PBEsol gives monoclinic Al5NiCo(010) in Cm (film 7.0 angstroms in thickness) a surface energy of 1.39 J m-2.

PBE gives a neutral Cu_Mo center in tetragonal Al5CuMoW in P4/mmm (supercell size: 32 atoms, reference: pure elements) an E_form of 1.22 eV.

HSE06+D3(BJ) predicts that demicheleite-(Br) (bismuth sulfide bromide) has a theoretical width of the largest electronic gap close to EF of 2.607 eV and a theoretical energy gap between occupied and unoccupied states of 2.607 eV. Measurements on it find an optical gap of 1.96 eV (optical absorption).

PBEsol predicts that monoclinic Ga4Ni3(001) in C2/m (film 13.7 angstroms in thickness) has an E_vac − EF of 4.44 eV.

MACE-MPA-0 (machine-learned potential) gives the (100) face of monoclinic yttrium niobate (YNbO4) in P21 (film 10.2 angstroms in thickness) a surface energy of 0.85 J m-2.

HSE06 gives tetragonal MoWO6 in P4mm a theoretical width of the largest electronic gap close to EF of 1.217 eV and a theoretical energy gap between occupied and unoccupied states of 1.217 eV.

PBE predicts that cubic Ag3Ni(111) in Pm-3m (film 6.8 angstroms in thickness) has an E_vac − EF of 4.73 eV.

PBEsol gives a Ta_Zr center (site 3 of 3) in trigonal NbZr3Hf2N6 in P3m1 (16.7% Ta doping) a DOS near EF (about ±0.4 eV) of 0.283 states/eV per atom.

PBE predicts that Sc2AlBiO6 in R3 has an excess enthalpy over a mechanical mixture of R3 Sc3BiO6 and R3 Al3BiO6 of -8.424 meV per atom.

PBEsol gives a neutral V_Sn center (site 1 of 2) in orthorhombic Sn2GeSiO8 in Cmm2 (24 atoms/cell) a theoretical width of the largest electronic gap close to EF of 1.344 eV and a theoretical energy gap between occupied and unoccupied states of 0.000 eV.

LDA gives the (010) surface of ZrTi5N6 in C2/m (4.6 Å film) a DOS near EF (about ±0.2 eV) of 0.493 states/eV per atom.

PBEsol gives ε-SnAg3 in Pmmn an a of 4.773 Å, a length of lattice vector b of 5.943 Å, a cell length c of 5.119 Å, a theoretical density of 10.12 g cm⁻³, a nearest-neighbor distance averaged over all atoms of 2.919 Å and a shortest interatomic distance of 2.913 Å. When it is measured, a = 2.99, c = 4.81 Å (on the paper's own axes) and the density is 9.93 g/cm³ (Cu3Ti type (oP8)).

PBE gives L12 Ni3Pt(111) (film 8.4 angstroms in thickness) a surface energy of 1.77 J m-2.

PBEsol predicts that WC-type molybdenum mononitride has a cell volume per atom of 9.9 Å3/atom. Measurements on MoN (P63mc) find a volume of 10.01 Å³/atom (diffraction).

r2SCAN+rVV10 predicts that a Cd_Zn center in rhombohedral SnZnMgGeO6 in R3 (on 1 of 4 sublattice sites) has a ΔE_sub of 0.89 eV.

LDA (VWN) gives a P_As center in hexagonal molybdenum monoarsenide (MoAs) in P63/mmc (25% P doping) a DOS near EF (about ±0.4 eV) of 0.488 states/eV per atom.